Calculated properties

According to DFT-HSE06, ScAsO3 (R3m, No. 160) has a computed width of the largest electronic gap close to E_F of 5.657 eV and a computed energy gap between occupied and unoccupied states of 5.657 eV.

According to Stillinger-Weber (force field), HgZnSTe (Cm) has a Hill-averaged shear modulus G_H of 20.93 GPa, an aggregate Young's modulus Y (VRH) of 56.55 GPa, a highest Γ-point phonon frequency of the simulation cell of 413.9 1/cm, a Poisson's ratio (Hill) of 0.351, a polycrystalline longitudinal elastic wave velocity v_l of 3.687 km s⁻¹ and a transverse elastic wave velocity in the polycrystal of 1.766 km s⁻¹.

According to HSEsol, TaHf5C6 (C2/m, No. 12) has a computed band gap E_g of 0.0 eV.

At the DFT-PBEsol level, the point defect Va_Ir⁰ (site 2 of 7) in Ir13Fe3 (Amm2, No. 38) (32-atom supercell, Ir-rich conditions) shows a formation energy of 2.2 eV.

At the HSE06+D3(BJ) level, the point defect Ti_Ga in gallium(II) sulfide (GaS) (R-3m, No. 166) (Ti doping level: 12.5%) shows a total magnetic moment per cell of 1 μ_B and a maximum spin magnetic moment on a single atom of 0.800 μ_B.

At the DFT-HSE06 level, the point defect Li_Ge in orthorhombic copper germanate (on 1 of 6 sublattice sites) (remark: not the ground state) shows a computed width of the largest electronic gap close to E_F of 1.682 eV, a computed energy gap between occupied and unoccupied states of 0.892 eV, a total magnetic moment per cell of 5 μ_B and a maximum spin magnetic moment on a single atom of 0.823 μ_B. As measured, undoped CuGeO3 (orthorhombic chain germanate, Pmma) has a band gap of 3.5 eV (optical absorption).

According to DFT-r2SCAN, Sn substituting for Sb (site 2 of 3) in Al6AsSb5 (C2) (1 in 20) has a lattice constant a of 13.62 Å, a lattice constant b of 6.106 Å, a cell parameter along the c axis of 8.599 Å, an average nearest-neighbor distance at the 4-coordinate dopant site of 2.649 Å and a ΔV_atom/V_atom of 0.096 %.

According to SevenNet-0 (machine-learned potential), the point defect N_i⁰ in Al5Pd (I4/mcm, No. 140) (48-atom supercell, Al-rich conditions) has a formation energy of -0.9 eV.

According to DFT-HSE06, Cs4Re6Se13 (C2/c) has a computed width of the largest electronic gap close to E_F of 1.867 eV and a computed energy gap between occupied and unoccupied states of 1.867 eV.

At the DFT-HSE06 level, the (010) surface of InGa2Al2P5 (Cm) (7.8 Å film) shows a surface energy σ of 0.8 J/m2.

At the MS-B86bl level, a neutral Sc-on-Sb antisite in SrScSb (P4/nmm) (24-atom cell) shows a density of states within about 0.4 eV of the Fermi energy of 1.082 states/eV per atom.

At the DFT-PBEsol level, Ag5K3F8 (Amm2, No. 38) (remark: doubtful: the cell and its end members may not have kept one structure) shows a formation energy referenced to the P63/mmc phases of AgF and KF of 47.24 meV/atom.